DFT results

Q: What does r2SCAN meta-GGA give for GaCd2AgTe4 (space group I-42m, tetragonal) ((001) biaxial strain, ε = +0.5%)?
A: The volume is 33.1 Å³/atom.

Q: What does MS0 give for ZnMg (space group Cmcm, orthorhombic)?
A: The volume is 17.8 Å³/atom.

Q: What does DFT (PBEsol) give for MgRbSb (space group P4/nmm, tetragonal) (under 0.5 GPa pressure)?
A: The volume is 32.5 Å³/atom.

Q: What does B1WC give for LiVTe2 (space group P63/mmc) (-1% biaxial strain in the (0001) plane)?
A: The volume is 20.3 Å³/atom.

Q: What does DFT (PBEsol) give for Fe2Pb2OS2F2 (space group I4/mmm, tetragonal) (under 2 GPa pressure)?
A: The volume is 15.3 Å³/atom.

Task: estimate the DFT (PBEsol) result for Zr3Li (space group P63/mmc, hexagonal).
Answer: volume 20.5 Å³/atom

Q: What does LAK give for Ti3N4 (space group R-3m, rhombohedral)?
A: The volume is 10.2 Å³/atom.

Task: estimate the Stillinger-Weber (force field) result for Hg3ZnTe4 (space group Amm2).
Answer: volume 32.3 Å³/atom

Q: What does DFT (PBEsol) give for Rb2TeCl6 (space group I4/m, tetragonal)?
A: The volume is 29.8 Å³/atom.
In the lab, Rb2TeCl6 (Fm-3m) shows a volume of 29.66 Å³/atom (diffraction).

Task: estimate the r2SCAN meta-GGA result for BaPtTe (space group P63/mmc).
Answer: volume 29.2 Å³/atom

Task: estimate the HSE06 hybrid DFT result for Al4Hf2La (space group I4/mmm, tetragonal).
Answer: volume 21.3 Å³/atom

Q: What does DFT (PBEsol) give for Y4GaInSb6 (space group Cm, monoclinic)?
A: The volume is 33.6 Å³/atom.

Q: What does DFT (PBEsol) give for CuNiZrSi2 (space group I-4m2, tetragonal) (+2.4% uniaxial strain parallel to [100])?
A: The volume is 13.8 Å³/atom.

Task: estimate the DFT (PBEsol) result for SnCoAg2S4 (space group I-42m, tetragonal).
Answer: volume 21.4 Å³/atom

Q: What does PET-OMat-S (machine-learned potential) give for GaMn (space group P213, cubic)?
A: The volume is 14.0 Å³/atom.

Task: estimate the HSE06 hybrid DFT result for Zn2SSe (space group I-42d) (+1% biaxial strain in the (110) plane).
Answer: volume 21.8 Å³/atom

Q: What does HSE06 hybrid DFT give for Nb10SnPb (space group C2/m) (-2.25% uniaxial strain along [100])?
A: The volume is 18.4 Å³/atom.

Q: What does DFT-LDA give for Sr3OS2 (space group P-3m1, trigonal)?
A: The volume is 22.3 Å³/atom.

Task: estimate the HSE06 hybrid DFT result for Ni4Nb4SiGe3 (space group I4mm, tetragonal) (-0.75% uniaxial strain parallel to [110]).
Answer: volume 13.9 Å³/atom

Q: What does EAM (force field) give for TaAlPt4 (space group F-43m)?
A: The volume is 16.6 Å³/atom.

Task: estimate the HSE06 hybrid DFT result for LaCaSi2 (space group Cmcm, orthorhombic).
Answer: volume 24.9 Å³/atom

Q: What does vdW-DF-C09 give for Al7AuLa2 (space group P4mm, tetragonal)?
A: The volume is 20.9 Å³/atom.

Task: estimate the DFT-LDA result for B4 MgSe ((10-10) biaxial strain, ε = +1.2%).
Answer: volume 26.1 Å³/atom

Q: What does DFT (PBEsol) give for InLuB2O6 (space group R-3, rhombohedral)?
A: The volume is 10.8 Å³/atom.

Q: What does DFT (PBEsol) give for ε-Ag3Sn (space group Pmmn)?
A: The volume is 18.2 Å³/atom.
In experiments on it, the volume is 18.49 Å³/atom (diffraction).

Task: estimate the r2SCAN meta-GGA result for HfRb2ClBr5 (space group I4mm, tetragonal).
Answer: volume 33.7 Å³/atom

Q: What does DFT-LDA give for Ta2Si (space group I4/mcm) (+2.4% uniaxial strain along [100])?
A: The volume is 15.6 Å³/atom.

Q: What does DFT (PBEsol) give for CoSi2 (space group I4/mcm, tetragonal) (under 6 GPa pressure)?
A: The volume is 11.5 Å³/atom.
In the lab, CoSi2 (Fm-3m) at ambient pressure shows a volume of 12.87 Å³/atom (diffraction).

Q: What does r2SCAN meta-GGA give for AlCuMo (space group P4/nmm, tetragonal)?
A: The volume is 14.0 Å³/atom.

Q: What does HSE06 hybrid DFT give for Sr3SbBr3 (space group Pm-3m, cubic)?
A: The volume is 38.2 Å³/atom.

Q: What does PET-OMAD-S (machine-learned potential) give for CdGePAs (space group R3m)?
A: The volume is 24.2 Å³/atom.

Task: estimate the PET-MAD-S 1.6 (machine-learned potential) result for Ca3GeF2 (space group Cmcm, orthorhombic).
Answer: volume 21.6 Å³/atom